| crystal | symmetry | case | expt. | theory | atomic volume [Å3/atom] |
|---|---|---|---|---|---|
| chalcopyrite AlAgS$_{2}$ | I$\bar{4}$2d, tetragonal | under 0.5 GPa | AlAgS2 (I-42d) at ambient pressure: volume = 20.80 Å³/atom (diffraction) | MACE-MPA-0+D3(BJ) (machine-learned potential) | 20.7 |
| stannite ZnCu$_{2}$SiTe$_{4}$ | - | +2.4% biaxial strain parallel to (100) | - | PET-OMat-S+D3(BJ) (machine-learned potential) | 26.5 |
| Ru4PtAl5 | P4/mmm | - | - | r2SCAN-L | 13.6 |
| ordered In$_{0.8}$Al$_{0.2}$P$_{0.2}$As$_{0.8}$ | Imm2, orthorhombic | under 1.5 GPa | - | r2SCAN+rVV10 | 25.8 |
| Hf$_{2}$PSe$_{2}$ | R$\bar{3}$m, rhombohedral | - | - | HSE06+D3(BJ) | 20.7 |
| Ga$_{3}$PdMg$_{2}$ | Pmm2, orthorhombic | - | - | HSE12+SOC | 17.5 |
| Pt$_{6}$TaSi$_{4}$ | P$\bar{6}$m2, hexagonal | - | - | DFT-PBEsol | 14.9 |
| BiBa$_{2}$Cs$_{2}$Sb | P$\bar{4}$m2, tetragonal | - | - | PBE0 | 53.8 |
| SnTi$_{2}$Hf | Pmmm, orthorhombic | - | - | DFT-PBEsol | 18.7 |
| Mg2Zn3O5 | I-4m2 | -2% biaxial strain in the (001) plane | - | rigid-ion Morse (force field) | 11.7 |
| TaCr2Mn | F-43m | - | - | DFT (LDA) | 12.2 |
| AlFeCo$_{2}$ | P4/mmm, tetragonal | - | - | BLYP | 12.0 |
| L21 AlCo$_{2}$Ta | - | -0.75% [110] uniaxial strain | - | DFT (r2SCAN) | 12.9 |
| PbHgSSe | P3m1 | - | - | PET-OMAD-S (machine-learned potential) | 27.6 |
| Cu$_{2}$AgKBr$_{4}$ | I222, orthorhombic | - | - | DFT (r2SCAN) | 28.6 |
| V$_{4}$NbZr | F$\bar{4}$3m, cubic | - | - | optPBE-vdW | 15.9 |